First-principles data

Task: estimate the PBEsol result for alpha-quartz-type CO$_2$.
Answer: transverse speed of sound in a polycrystal 6.867 km/s and elastic Debye temperature 1168 K
As measured, CO2 (Pa-3) has a transverse speed of sound of 1.65 km/s (80 K, sound velocity measurement by Yamashita and Kato). As measured, CO2 (solid, Pa-3) has a Debye temperature of 140 K (calorimetric, from low-temperature heat capacity).

Q: What does PBEsol give for cubic SrTiO$_3$?
A: The transverse speed of sound in a polycrystal is 4.773 km/s and the elastic Debye temperature is 691.4 K.
When it is measured, the transverse speed of sound is 4.778 km/s (perovskite, cubic, 298 K, Hill average of single-crystal constants, ultrasonic pulse) and the Debye temperature is 689.6 K (perovskite, 298 K, from elastic constants, from room-temperature elastic constants).

Task: estimate the MACE-MPA-0 (machine-learned potential) result for ordered Mg$_{0.25}$Cd$_{0.25}$Zn$_{0.5}$O in P1.
Answer: transverse speed of sound in a polycrystal 2.332 km/s and elastic Debye temperature 324.6 K

Task: estimate the LDA result for ordered InP$_{0.75}$As$_{0.25}$ in I-42m.
Answer: transverse speed of sound in a polycrystal 2.528 km/s and elastic Debye temperature 285.2 K

Task: estimate the PBE result for ordered AlP$_{0.5}$As$_{0.5}$ in R3m.
Answer: transverse speed of sound in a polycrystal 3.804 km/s and elastic Debye temperature 447.9 K

Task: estimate the r²SCAN result for α-ThSi2-type SrSi$_2$.
Answer: transverse speed of sound in a polycrystal 3.364 km/s and elastic Debye temperature 390.9 K
Experimentally, SrSi2 (P4332) has a Debye temperature of 380 K (polycrystal, from elastic constants, quoted from Hashimoto et al.).

Q: What does EDIP (force field) give for Si-XII (remark: doubtful: it relaxed to a cell whose proportions differ from the given one's by over 8%)?
A: The transverse speed of sound in a polycrystal is 2.215 km/s and the elastic Debye temperature is 283.8 K.
Experimentally, Si (Fd-3m) has a transverse speed of sound of 5.84 km/s (approximate). Experimentally, Si (phase not stated) has a Debye temperature of 645 K (low temperature limit).

Q: What does LDA give for ordered AlP$_{0.25}$As$_{0.75}$ in R3m?
A: The transverse speed of sound in a polycrystal is 3.573 km/s and the elastic Debye temperature is 423.8 K.

Task: estimate the PBEsol result for AlN in Fm-3m.
Answer: transverse speed of sound in a polycrystal 7.524 km/s and elastic Debye temperature 1218 K
In experiments on AlN (P63mc), the Debye temperature is 988 K (300 K). In experiments on AlN (wurtzite, P63mc), the transverse speed of sound is 6333 m/s.

Task: estimate the PET-MAD-S 1.6+D3(BJ) (machine-learned potential) result for YInN$_2$ in P3m1.
Answer: transverse speed of sound in a polycrystal 3.680 km/s and elastic Debye temperature 512.8 K

Task: estimate the PBEsol result for InGaAlP$_3$ in P3m1.
Answer: transverse speed of sound in a polycrystal 3.295 km/s and elastic Debye temperature 390.2 K

Q: What does PBEsol give for PbSi$_3$C$_4$ in Pmm2?
A: The transverse speed of sound in a polycrystal is 4.859 km/s and the elastic Debye temperature is 698.7 K.

Task: estimate the LDA result for hexagonal WO$_3$ in P6/mmm.
Answer: transverse speed of sound in a polycrystal 4.293 km/s and elastic Debye temperature 577.6 K
In the lab, WO3 (phase not stated) shows a Debye temperature of 380 K (1 to 55 K, calorimetric, heat capacity).

Task: estimate the PBEsol result for cubic HfO$_2$.
Answer: transverse speed of sound in a polycrystal 3.305 km/s and elastic Debye temperature 501.6 K
In the lab, HfO2 (P21/c) shows a Debye temperature of 484 K (polycrystal, from elastic constants, from sonic-resonance elastic moduli).

Q: What does PBE give for spinel MgCo$_2$O$_4$ (started as I41/amd)?
A: The transverse speed of sound in a polycrystal is 3.801 km/s and the elastic Debye temperature is 594.8 K.

Q: What does r²SCAN give for ordered Al$_{0.5}$In$_{0.5}$ in R-3m?
A: The transverse speed of sound in a polycrystal is 0.945 km/s and the elastic Debye temperature is 115.7 K.

Q: What does PBEsol give for Pt?
A: The transverse speed of sound in a polycrystal is 1.771 km/s and the elastic Debye temperature is 241.7 K.
Measurements on it find a transverse speed of sound of 1730 m/s (293 K) and a Debye temperature of 240 K (compiled low-temperature limit).

Task: estimate the r²SCAN+rVV10 result for PbSbS2Br in C2/m.
Answer: transverse speed of sound in a polycrystal 1.500 km/s and elastic Debye temperature 164.6 K

Q: What does r²SCAN give for ordered AlSb$_{0.25}$As$_{0.75}$ in Pmm2?
A: The transverse speed of sound in a polycrystal is 3.271 km/s and the elastic Debye temperature is 372.9 K.

Q: What does PET-OMAD-S (machine-learned potential) give for Sc2GaAl3N6 in P-1?
A: The transverse speed of sound in a polycrystal is 5.825 km/s and the elastic Debye temperature is 903.2 K.

Task: estimate the PBEsol result for ordered AlAs$_{0.5}$Sb$_{0.5}$ in R3m.
Answer: transverse speed of sound in a polycrystal 2.870 km/s and elastic Debye temperature 320.8 K

Task: estimate the PBE result for MgO.
Answer: transverse speed of sound in a polycrystal 5.824 km/s and elastic Debye temperature 899.0 K
In experiments on it, the transverse speed of sound is 6.03 km/s and the Debye temperature is 950 K (cubic, single crystal).

Q: What does SevenNet-0 (machine-learned potential) give for ScGeSbTe$_4$ in Cccm?
A: The transverse speed of sound in a polycrystal is 1.874 km/s and the elastic Debye temperature is 198.0 K.

Task: estimate the r²SCAN result for CSi$_7$ in Pm.
Answer: transverse speed of sound in a polycrystal 5.541 km/s and elastic Debye temperature 704.8 K